First-principles data

AgInGeS4 in I-4 by r2SCAN and r2SCAN+rVV10 -> electronic contribution to the dielectric constant 5.75, ε_ion 3.11, index of refraction (n) 2.40, n_max − n_min 0.001, reflectivity below the band gap 0.169, electronic polarizability volume 24.8 Å³ per formula unit
HfInCuS₃ in Cmcm by r²SCAN -> electronic contribution to the dielectric constant 10.2, ε_ion 51.7, index of refraction (n) 3.19, n_max − n_min 0.246, reflectivity below the band gap 0.273, electronic polarizability volume 22.6 Å³ per formula unit
tridymite-type AlPO₄ in P6₃mc by r²SCAN (remark: has imaginary modes) -> electronic contribution to the dielectric constant 1.95, index of refraction (n) 1.40, n_max − n_min 0.002, reflectivity below the band gap 0.027, electronic polarizability volume 6.04 Å³ per formula unit, wavenumber of the highest-lying longitudinal polar phonon 1289 cm-1 [experimental value: AlPO4 (P3221): electronic permittivity = 2.32 (in the basal plane, optical value quoted from Weber's handbook); AlPO4 (berlinite, P3121): refractive index = 1.524 (at 589 nm)]
RbCaSb in P4/nmm by r2SCAN and r2SCAN+rVV10 -> electronic contribution to the dielectric constant 5.41, ε_ion 4.74, index of refraction (n) 2.33, n_max − n_min 0.149, reflectivity below the band gap 0.159, electronic polarizability volume 17.2 Å³ per formula unit
Er₃PrS₆ in P2₁/m by r²SCAN -> electronic contribution to the dielectric constant 6.34, ε_ion 9.08, index of refraction (n) 2.52, n_max − n_min 0.039, reflectivity below the band gap 0.186, electronic polarizability volume 35.6 Å³ per formula unit
BiCaO₃ in P2₁/c by HSE -> electronic contribution to the dielectric constant 5.63, index of refraction (n) 2.37, n_max − n_min 0.107, reflectivity below the band gap 0.166, electronic polarizability volume 10.4 Å³ per formula unit
Rb₂Te₂ in P6̄2m by HSE -> electronic contribution to the dielectric constant 3.94, index of refraction (n) 1.99, n_max − n_min 0.622, reflectivity below the band gap 0.109, electronic polarizability volume 22.1 Å³ per formula unit
O'-form P₂O₅ by r2SCAN and r2SCAN+rVV10 -> electronic contribution to the dielectric constant 2.63, ε_ion 3.01, index of refraction (n) 1.62, n_max − n_min 0.027, reflectivity below the band gap 0.056, electronic polarizability volume 6.67 Å³ per formula unit [experimental value: refractive index = 1.545 (orthorhombic, form of density 3.0 g/cm3); P2O5 (tetragonal): size of the birefringence = 0.025]
SnPO₄F in Pnma by r²SCAN -> electronic contribution to the dielectric constant 2.71, ε_ion 3.67, index of refraction (n) 1.65, n_max − n_min 0.088, reflectivity below the band gap 0.060, electronic polarizability volume 7.78 Å³ per formula unit
BaAu2SnTe4 in I222 by HSE -> electronic contribution to the dielectric constant 8.86, index of refraction (n) 2.98, n_max − n_min 0.559, reflectivity below the band gap 0.247, electronic polarizability volume 47.3 Å³ per formula unit
ZnFeO₅P in Cc by HSE -> electronic contribution to the dielectric constant 3.56, index of refraction (n) 1.89, n_max − n_min 0.241, reflectivity below the band gap 0.094, electronic polarizability volume 10.2 Å³ per formula unit
PtBaGeO₆ in P312 by HSE -> electronic contribution to the dielectric constant 6.84, index of refraction (n) 2.61, n_max − n_min 0.896, reflectivity below the band gap 0.200, electronic polarizability volume 20.8 Å³ per formula unit
SrBa₂O₃ in Fddd by HSE -> electronic contribution to the dielectric constant 3.60, index of refraction (n) 1.90, n_max − n_min 0.002, reflectivity below the band gap 0.096, electronic polarizability volume 13.2 Å³ per formula unit
Ba3CaTa2O9 in P-3m1 by r²SCAN -> electronic contribution to the dielectric constant 4.21, ε_ion 41.0, index of refraction (n) 2.05, n_max − n_min 0.031, reflectivity below the band gap 0.119, electronic polarizability volume 27.2 Å³ per formula unit
GaAgSe₂ in P4̄m2 by r2SCAN and r2SCAN+rVV10 -> electronic contribution to the dielectric constant 8.34, ε_ion 2.75, index of refraction (n) 2.89, n_max − n_min 0.025, reflectivity below the band gap 0.236, electronic polarizability volume 16.6 Å³ per formula unit [experimental value: GaAgSe2 (I-42d): electronic permittivity = 6.8 (298 K), size of the birefringence = 0.033 (single crystal, negative uniaxial); GaAgSe2 (chalcopyrite, I-42d): refractive index = 2.57]
InBa₃S₄Cl in I4/mcm by r2SCAN and r2SCAN+rVV10 -> electronic contribution to the dielectric constant 4.71, ε_ion 12.2, index of refraction (n) 2.17, n_max − n_min 0.067, reflectivity below the band gap 0.136, electronic polarizability volume 33.1 Å³ per formula unit